First-principles data

Within DFT (r2SCAN), Ni₂Cr₂Th₄Si₆CSe₂ (I4/mmm, no. 139) is found to have a heat of formation of -0.91 eV per atom.

Within DFT (r2SCAN), Zn8TeSe2S5 (P-42m) is found to have a heat of formation of -0.87 eV per atom.

Zn₂Mg₆TeSe₂S₅ (P4̄m2, no. 115) was studied in DFT (r2SCAN), where its heat of formation equals -1.38 eV per atom.

Ta₆LiC₆F₂ (P4̄m2, no. 115) was studied in DFT (r2SCAN), where its heat of formation equals -1.20 eV per atom.

Within DFT (r2SCAN), Ta₄MgN₃ (P1̄, no. 2) is found to have a heat of formation of -1.00 eV per atom.

Within DFT (r2SCAN), Os₂TaMg (Fm3̄m, no. 225) is found to have a heat of formation of -0.23 eV per atom.

Within DFT (r2SCAN), ReTi₂N (R3̄m, no. 166) is found to have a heat of formation of -1.09 eV per atom.

Within DFT (r2SCAN), Al₇Zn₃Re₂₀ (Cmmm, no. 65) is found to have a heat of formation of -0.18 eV per atom.

Within DFT (r2SCAN), Ti3N (R-3m) is found to have a heat of formation of -1.03 eV per atom.

Zr₃P (P4₂/n, no. 86) was studied in DFT (r2SCAN), where its heat of formation equals -0.94 eV per atom.

Within DFT (r2SCAN), In₅Zn₈Mg₇N₅S₁₅ (Pmc2₁, no. 26) is found to have a heat of formation of -0.96 eV per atom.

Within DFT (r2SCAN), SiO₂ (Pna2₁, no. 33) is found to have a heat of formation of -3.02 eV per atom. In experiments on SiO2 (alpha quartz, P3121), the formation enthalpy is -910.94 kJ/mol, or -3.1471 eV/atom.

Within DFT-PBEsol, Ho3Pt2Al4 (P-62m) is found to have a heat of formation of -0.87 eV per atom.

Within r²SCAN+rVV10, Co₂Y₃Te₂ (P3̄m1, no. 164) is found to have a heat of formation of -0.97 eV per atom.

NiZnAl2 (Pnma) was studied in DFT (r2SCAN), where its heat of formation equals -0.33 eV per atom.

half-Heusler FeTiSb was studied in DFT (r2SCAN), where its heat of formation equals -0.36 eV per atom.

Within DFT (r2SCAN), Ti₃PbBa₄O₁₂ (Imm2, no. 44) is found to have a heat of formation of -3.03 eV per atom.

InSbO₄ (I4₁md, no. 109) was studied in DFT (r2SCAN), where its heat of formation equals -1.68 eV per atom.

NiTa₄P (P4/mcc, no. 124) was studied in DFT (r2SCAN), where its heat of formation equals -0.50 eV per atom.

Within DFT (r2SCAN), IrOsEr (Imma, no. 74) is found to have a heat of formation of -0.65 eV per atom.

CoHf₆Ge₂ (P6̄2m, no. 189) was studied in DFT (r2SCAN), where its heat of formation equals -0.52 eV per atom.

PtIr₂Er (P4/mmm, no. 123) was studied in DFT-PBEsol, where its heat of formation equals -0.64 eV per atom.

Within DFT (r2SCAN), Ti6AuIn (Pm-3) is found to have a heat of formation of -0.28 eV per atom.

Hf₂Ca₃O₇ (Cmc2₁, no. 36) was studied in DFT (r2SCAN), where its heat of formation equals -3.56 eV per atom.

BeCo₃Re₂Ti₄ (P4/mmm, no. 123) was studied in DFT (r2SCAN), where its heat of formation equals -0.35 eV per atom.

Within DFT (r2SCAN), TaYPbO₆ (P2₁/c, no. 14) is found to have a heat of formation of -2.65 eV per atom.

Within DFT-PBEsol, Ni2TiIn (Fm-3m) is found to have a heat of formation of -0.38 eV per atom. In experiments on it, the formation enthalpy is -114 kJ/mol (by high-temperature direct reaction calorimetry).

AlCo₄Fe₅ (P4/mmm, no. 123) was studied in DFT (r2SCAN), where its heat of formation equals -0.21 eV per atom.

LiRb₃Ge₉ (P4, no. 75) was studied in DFT (r2SCAN), where its heat of formation equals -0.13 eV per atom.

Within r²SCAN+rVV10, Cd3InNS3 (Cm) is found to have a heat of formation of -0.52 eV per atom.

Within DFT (r2SCAN), BeSr₂Si₂O₇ (C2/c, no. 15) is found to have a heat of formation of -3.22 eV per atom.

Within DFT (r2SCAN), Ni₄Ta₄B₃ (P6̄m2, no. 187) is found to have a heat of formation of -0.29 eV per atom.